DFT results

CuZn2GaS4 in P-42m, #111
functional: r2SCAN meta-GGA
formation energy: -0.84 eV per atom

LiGeBr3 in R-3, #148
functional: r2SCAN+rVV10
volume: 26.5 Å3/atom

CsLuO2 in R-3m, #166
functional: r2SCAN meta-GGA
volume: 17.7 Å3/atom

Ca2MgP2 in Cmc21
functional: r2SCAN+rVV10
Fröhlich polaron coupling constant αe of conduction-band electrons: 0.91
Fröhlich polaron binding energy for electrons: 36.7 meV
Fröhlich coupling constant for holes: 1.23
hole Fröhlich polaron binding energy E_pol: 50.3 meV
⟨ħω_LO⟩: 40 meV
static dielectric constant ε0 in the Fröhlich polaron model: 14.4

Li3Sb in Fm-3m, #225
functional: HSE06 hybrid DFT
computed direct band gap: 3.03 eV
experiment: Li3Sb (Fm-3m): smallest direct gap = 3.1 eV (film, optical)

Th2NbN3 in Immm, #71
functional: r2SCAN+rVV10
D_calc: 10.72 g/cm³
cohesive energy: 7.27 eV per atom
density of states at the Fermi level: 0.381 per eV per atom

AlRh(BO3)2 in R-3, #148
functional: G0W0@r2SCAN
lowest direct Eg^QP (G0W0 from r2SCAN): 4.64 eV
Eg,dir − Eg (G0W0 on r2SCAN): 0.12 eV

Li2TeI6 in R-3, #148
functional: r2SCAN+rVV10
volume: 34.8 Å3/atom

LiSrH2Cl in P4mm, #99
functional: r2SCAN meta-GGA
D_calc: 2.49 g/cm³
cohesive energy: 3.07 eV per atom

PtSnTe in P2_13, #198
functional: r2SCAN meta-GGA
net magnetic moment μ: 0.00 μB per atom

matlockite (PbClF)
functional: the Bethe-Salpeter equation (on r2SCAN's bands)
S1 exciton binding energy (BSE): 0.283 eV

YZn2SbO6 in R3, #146
functional: HSE06 hybrid DFT
volume: 11.9 Å3/atom